Calculated properties

PBEsol run on LaRh (Cmcm) finished: volume per atom = 22.6 Å3/atom
BEEF-vdW run on rubidium tetrachloroaurate(III) (RbAuCl4) (C2/c) finished: volume per atom = 32.9 Å3/atom; vs observed: volume = 29.33 Å³/atom (diffraction)
MACE-MPA-0 (a learned potential that was trained on PBE), at its own relaxed structure and not DFT's run on CaC2-type LuC2 (I4/mmm) finished: volume per atom = 12.7 Å3/atom
revPBE run on Yb2Ni12P7 (P-6) finished: volume per atom = 12.6 Å3/atom; vs observed: volume = 12.36 Å³/atom (diffraction)